Simulation summary

SnHgZn₃S₃Te₂ in Cm | DFT-HSE06 | calculated E_gap: 1.65 eV
SrAu2SiSSe3 in P1 | DFT-r2SCAN | min. optical phonon freq. at Γ (imag. as negative): 28.03 cm⁻¹
Bi₂O₂Se in I4/mmm, +1% strain applied along the [001] axis | DFT-r2SCAN | min. optical phonon freq. at Γ (imag. as negative): 13.30 cm⁻¹
Ta₂NbW₃ in Cmmm | SOGGA11 | average volume per atom: 17.0 Å^3/atom
Zr₆Se₃S in Amm2 | HSE06+D3(BJ) | ΔHf: -1.36 eV per atom
Ga₂Al₃P₅ in I4̄m2, using the Ga₂Al₃As₅ cell parameters | DFT-PBEsol | min. optical phonon freq. at Γ (imag. as negative): 77.40 cm⁻¹
gahnite (ZnAl₂O₄), -1.5% strain applied along the [110] axis | DFT (LDA) | average volume per atom: 9.2 Å^3/atom; vs experimental value: unstrained ZnAl2O4 (Fd-3m): volume 9.44 Å³/atom (diffraction)
Cu3In4 in R-3m | MACE-MPA-0 (machine-learned potential) (remark: doubtful: the cell is unstable against strain in DFT) | elastic stiffness constant C11: 79.09 GPa | elastic stiffness constant C12: 67.31 GPa | elastic stiffness constant C13: 54.63 GPa | elastic stiffness constant C33: 83.68 GPa | elastic stiffness constant C44: 7.43 GPa
BeZn2PbTe4 in P-42m | r2SCAN+SOC | average volume per atom: 31.2 Å^3/atom
wurtzite BeO in P63mc | DFT-r2SCAN (remark: without LO-TO splitting) | highest optical phonon frequency at Γ: 890 cm⁻¹; vs experimental value: highest zone-centre phonon 1097 cm⁻¹ (bromellite, Raman)
MgSiO₃ in C2/m | PET-MAD-S 1.6 (machine-learned potential) | GH: 92.79 GPa | isotropic Young's modulus in the Voigt–Reuss–Hill (VRH) scheme: 227.1 GPa | Poisson's ratio (Hill): 0.224 | longitudinal wave speed cL in a polycrystal: 8.823 km s⁻¹ | transverse wave speed cT in a polycrystalline solid: 5.265 km s⁻¹ | θD from the mean sound velocity: 806.4 K; vs experimental value: MgSiO3 (Pnma): longitudinal speed of sound 11.03 km/s (isotropic average of Brillouin elastic constants); MgSiO3 (enstatite, Pbca): Poisson's ratio 0.22, Debye temperature 734 K (298 K, from elastic constants); MgSiO3 (perovskite, Pnma): shear modulus 177 GPa (298 K, Brillouin scattering), transverse speed of sound 6.69 km/s (298 K); MgSiO3 (phase not stated): Young's modulus 90 GPa (ceramic)
Mn2Co4In3Ga3 in I4/mmm | DFT-HSE06 (remark: doubtful) | average volume per atom: 16.2 Å^3/atom
MgLaCuZn in Imm2 | r2SCAN+SOC | average volume per atom: 21.1 Å^3/atom
BaRh2Sn in R-3m | DFT-r2SCAN | average volume per atom: 25.3 Å^3/atom
Al₃GaPSb₃ in Amm2 | MACE-MPA-0 (machine-learned potential) | transverse wave speed cT in a polycrystalline solid: 2.566 km s⁻¹ | θD from the mean sound velocity: 282.6 K
Zr₂GaN in P6₃/mmc | DFT-PBEsol | ΔHf: -1.28 eV per atom
PtAlGe in F-43m | LDA (VWN) | calculated E_gap: 0.00 eV
Al₅GaTe₆ in Cm | rVV10 | average volume per atom: 31.9 Å^3/atom
Nb₅Mo in P4/mmm | DFT-PBEsol | intrinsic resistivity at 300 K: 14.2 micro-ohm cm
Sc₂TiPt₃ in Immm | SevenNet-l3i5 (machine-learned potential) | min. optical phonon freq. at Γ (imag. as negative): 36.91 cm⁻¹
NaSbSe₃ in C2/m | DFT-r2SCAN | ΔHf: -0.49 eV per atom
Ag₃BiSe₄ in P4̄3m | AM05 | min. optical phonon freq. at Γ (imag. as negative): 23.47 cm⁻¹
Y₂ScZrP₄ in P2/m | DFT-HSE06 | average DOS within approximately ±0.2 eV of the Fermi level: 0.191 states/eV per atom
Ca₂AlNbO₆ in Fm3̄m | TM | average volume per atom: 11.3 Å^3/atom
Zn₃NCl₂I in Pm | DFT-r2SCAN | ΔHf: -0.77 eV per atom
PdNiGeSi in Pmc21 | r2SCAN+rVV10 | average volume per atom: 13.9 Å^3/atom
Ba2SSe in R-3m | N12-SX | calculated E_gap: 3.04 eV
SiGe in Fmmm, external pressure of 2 GPa | DFT (LDA) (remark: without LO-TO splitting) | highest optical phonon frequency at Γ: 506 cm⁻¹; vs experimental value: Si0.5Ge0.5 (diamond-type random alloy, Fd-3m): highest zone-centre phonon 490 cm⁻¹ (film, 300 K, Raman scattering)
Zr2VFe3 in R-3m, at 12 GPa | optB88-vdW+SOC | average DOS within approximately ±0.2 eV of the Fermi level: 1.125 states/eV per atom | maximum local spin moment: 1.034 μ_B | maximum absolute site-resolved orbital moment m_orb: 0.046 μ_B
GeSiS₄ in I4̄ | DFT-HSE06 | ΔHf: -0.54 eV per atom
LiYSe₂ in P3m1 | PET-MAD-S 1.6 (machine-learned potential) | ΔHf: -1.95 eV per atom
KNa₂SbSe₃S in Cm | DFT-HSE06 | calculated E_gap: 2.25 eV